Calculated properties

| Crystal | Symmetry | System | Functional | Result | experiment |
|---|---|---|---|---|---|
| GeN4SiZr | Pm | - | GGA-PBEsol | calculated density 4.611 g cm⁻³; mean nearest-neighbour distance 1.826 Å; lattice parameter a 7.760 Å; length of lattice vector b 3.141 Å; lattice parameter c 7.989 Å; lattice angle β of the conventional cell 113.5 degrees | - |
| RuRh2Al3 | Cmmm | - | GGA-PBE | calculated density 7.964 g cm⁻³; mean nearest-neighbour distance 2.581 Å; lattice parameter a 4.232 Å; length of lattice vector b 12.70 Å; lattice parameter c 3.008 Å; ⟨dNN⟩ (Ru site, 8-fold coordination) 2.581 Å | - |
| B20 nickel monosilicide | P2_13 | uniaxial strain ε = -1.2% along [001] | GGA-PBEsol | calculated density 6.470 g cm⁻³; mean nearest-neighbour distance 2.341 Å; minimum distance from Ni to its nearest neighbors 2.341 Å; longest Ni–neighbour distance in the first coordination sphere 2.425 Å; avg. transverse strain εT 0.504 % | unstrained NiSi (Pnma): density = 5.927 g/cm³ (X-ray) |
| AlInO3 | I4/mcm | - | GGA-PBEsol | calculated density 6.354 g cm⁻³; mean nearest-neighbour distance 1.938 Å; lattice parameter a 5.252 Å | - |
| MgO6Pb2Te | Fm-3m | biaxially strained by +1% in the (001) plane | GGA-PBE | calculated density 8.265 g cm⁻³; mean nearest-neighbour distance 2.142 Å; minimum distance from Pb to its nearest neighbors 2.858 Å; longest Pb–neighbour distance in the first coordination sphere 2.884 Å; (001) out-of-plane strain -0.835 % | - |
| B2GaN4Sb | Amm2 | - | GGA-PBEsol | calculated density 5.712 g cm⁻³; mean nearest-neighbour distance 1.696 Å; lattice parameter a 2.808 Å; length of lattice vector b 5.984 Å; lattice parameter c 9.311 Å; ⟨dNN⟩ (Sb site, 4-fold coordination) 2.196 Å | - |
| AgInO4Sn | Pmc2_1 | - | r²SCAN | calculated density 7.303 g cm⁻³; mean nearest-neighbour distance 2.093 Å; lattice parameter a 3.215 Å; length of lattice vector b 5.755 Å; lattice parameter c 9.964 Å; ⟨dNN⟩ (Ag site, 3-fold coordination) 2.295 Å | - |
| Al3Cd3Y2 | P-6m2 | - | GGA-PBEsol | calculated density 5.269 g cm⁻³; mean nearest-neighbour distance 2.858 Å; lattice parameter a 4.973 Å; lattice parameter c 8.769 Å; d_avg (Al site to first-shell neighbours) 3.139 Å | - |
| YAP (yttrium monoaluminate) | - | - | r²SCAN | calculated density 5.353 g cm⁻³; mean nearest-neighbour distance 1.972 Å; lattice parameter a 5.322 Å; length of lattice vector b 7.376 Å; lattice parameter c 5.180 Å; shortest interatomic distance involving Al 1.897 Å | density = 5.35 g/cm³ (orthorhombic, single crystal, undoped), a = 5.329, b = 7.37, c = 5.178 Å (single crystal, single-crystal X-ray diffraction, on the paper's own axes) |
| InNbS4 | P-6m2 | - | PBE+D3(BJ) | calculated density 4.638 g cm⁻³; mean nearest-neighbour distance 2.544 Å; lattice parameter a 3.400 Å; lattice parameter c 12.02 Å; ⟨dNN⟩ (In site, 6-fold coordination) 2.599 Å | - |
| As5Ba10Br4Cl | R-3m | - | GGA-PBEsol | calculated density 4.733 g cm⁻³; mean nearest-neighbour distance 3.273 Å; lattice parameter a 4.711 Å; lattice parameter c 115.2 Å; ⟨dNN⟩ (As site, 6-fold coordination) 3.213 Å | - |
| GdGe2V2 | I4/mmm | - | GGA-PBE | calculated density 7.564 g cm⁻³; mean nearest-neighbour distance 2.639 Å; lattice parameter a 3.906 Å; lattice parameter c 11.64 Å; ⟨dNN⟩ (V site, 4-fold coordination) 2.536 Å | - |
| NiPt2Rh | P3m1 | - | r²SCAN | calculated density 16.19 g cm⁻³; mean nearest-neighbour distance 2.601 Å; lattice parameter a 2.728 Å; lattice parameter c 8.778 Å; ⟨dNN⟩ (Rh site, 12-fold coordination) 2.691 Å | - |
| GeMn3 | Pm-3m | - | GGA-PBEsol | calculated density 8.429 g cm⁻³; mean nearest-neighbour distance 2.548 Å; lattice parameter a 3.603 Å; ⟨dNN⟩ (Mn site, 12-fold coordination) 2.548 Å | a = 3.802 Å (powder, X-ray Rietveld refinement) |
| NbTaSi2 | Pmm2 | - | GGA-PBEsol | calculated density 8.766 g cm⁻³; mean nearest-neighbour distance 2.646 Å; lattice parameter a 3.234 Å; length of lattice vector b 3.983 Å; lattice parameter c 4.854 Å; ⟨dNN⟩ (Nb site, 12-fold coordination) 2.838 Å | - |
| MoReS9W | P3m1 | - | r²SCAN | calculated density 3.866 g cm⁻³; mean nearest-neighbour distance 2.152 Å; lattice parameter a 6.572 Å; lattice parameter c 8.664 Å; ⟨dNN⟩ (S site, 2-fold coordination) 2.454 Å | - |